Computed values

Crystal & Space group & Case & Theory & Remark & Result & measured \\
\hline
monoclinic Ag$_4$NiIn$_3$ & P2/m, #10 & biaxially strained by +1% in the (100) plane & WC & - & electronic DOS in a window of about ±0.2 eV centered on the Fermi energy 0.348 states/eV per atom & - \\
BaSrSnO4 & Cmc21 & - & DFT-PBEsol & - & ΔH$_f$ -2.49 eV per atom & - \\
MoW7 & P4/mmm & - & DFT-PBEsol & - & volume 15.7 Å³ per atom & - \\
ZnS & Cmcm & - & rev-vdW-DF2 & doubtful: the gap is so narrow that the bands may be inverted & effective mass of electrons 0.49 m_0 & ZnS (hexagonal (C6v)): electron mass = 0.28 m_e (single crystal) \\
Mg2Zn3Se4Te & Imm2 & - & DFT (LDA) & doubtful: it includes the strain energy of another functional's geometry & ΔH$_f$ -0.74 eV per atom & - \\
monoclinic lanthanum gadolinium oxide (LaGdO$_3$) & P2/c, #13 & - & HISS & - & net spin moment 1.40 μB per atom & - \\
La2Ni2SnSiP2 & P4mm & - & PET-OMat-S (machine-learned potential) & - & G$_{Hill}$ 38.79 GPa; modulus of elasticity (Hill average) 99.97 GPa; elastic stiffness constant C$_{11}$ 138.4 GPa; elastic stiffness constant C$_{12}$ 64.34 GPa; elastic stiffness constant C$_{13}$ 43.90 GPa; elastic stiffness constant C$_{33}$ 131.5 GPa & - \\
trigonal BaEuIrZn$_6$ & P3m1, #156 & in the BaCaIrZn$_6$ lattice & BEEF-vdW & - & net spin moment 0.78 μB per atom & - \\
tetragonal dilithium cyanamide (Li$_2$CN$_2$) & I4/mmm, #139 & biaxially strained by +0.5% in the (001) plane & HSE06@PBE & - & theoretical electronic band gap 4.82 eV & - \\
BaCaMnO4 & I4mm & +1% uniaxial strain along [001] & r²SCAN+rVV10 & - & maximum local spin moment 2.547 μB & - \\
tetragonal VRu$_4$Ge$_3$ & I4/mmm, #139 & - & DFT-r2SCAN & doubtful & spin polarization near E$_F$ 61.59 % & - \\
higher manganese silicide Mn$_4$Si$_7$ & - & - & PET-OMAD-S (machine-learned potential) & - & volume 11.6 Å³ per atom & volume = 12.16 Å³/atom (diffraction) \\
trigonal CrVZrN$_3$ & P3m1, #156 & - & SevenNet-0 (machine-learned potential) & - & ΔH$_f$ -1.03 eV per atom & - \\
rhombohedral Ti$_2$ZnN & R-3m, #166 & - & WC & - & theoretical electronic band gap 0.00 eV & - \\
rhombohedral CdAl$_4$Sb$_4$Te & R3m, #160 & - & DFT-PBEsol & - & hole conductivity effective mass (directional harmonic mean) 0.184 m_0 & - \\
Ti3Cu2In3 & P-62m & +1.6% biaxial strain in the (0001) plane & DFT-PBEsol & - & lattice constant a 7.247 Å; c-axis lattice parameter 3.008 Å; mass per unit volume 7.467 g/cm³; average nearest-neighbour interatomic distance 2.715 Å; shortest Ti–neighbor distance in the first coordination shell 2.661 Å; longest Ti bond length in the first coordination shell 3.008 Å & - \\
hexagonal dilithium peroxide (LiO) & P6$_3$/mmc, #194 & from an initial WZ structure & RPA@r²SCAN & - & relative total energy (P63/mmc phase taken as zero) 548.8 meV atom⁻¹ & - \\
orthorhombic GaAlTe$_3$ & Cmc2$_1$, #36 & - & r²SCAN+D3(BJ) & doubtful & effective mass of electrons 0.27 m_0 & - \\
Cu2HgGeS4 & Ama2 & - & DFT-r2SCAN & - & electronic DOS in a window of about ±0.4 eV centered on the Fermi energy 0.332 states/eV per atom & - \\
orthorhombic Ta$_5$Pb & Cmmm, #65 & - & DFT-HSE06 & - & theoretical electronic band gap 0.00 eV & - \\
trigonal SrBi$_2$Se$_6$ & P-31m, #162 & - & SevenNet-0 (machine-learned potential) & - & ΔH$_f$ -0.50 eV per atom & - \\
tetragonal Sr$_2$TiRuO$_6$ & P4/mmm, #123 & P4/mmm-ordered, unlike-pair fraction 67% & DFT-r2SCAN & doubtful & energy difference ΔE with respect to the Fm-3m ordered configuration 25.19 meV atom⁻¹ & - \\
orthorhombic Pt$_2$Ni$_3$AgAl$_6$ & Amm2, #38 & - & PET-OMat-S (machine-learned potential) & - & lowest q = 0 optical phonon frequency ν$_{opt}$ (minus sign if imaginary) 54.57 1/cm & - \\
FeB-type manganese monoboride & Pnma, #62 & uudd state & DFT-r2SCAN & - & net spin moment 0.00 μB per atom & MnB (Pnma): saturation moment per atom = 0.96 μB \\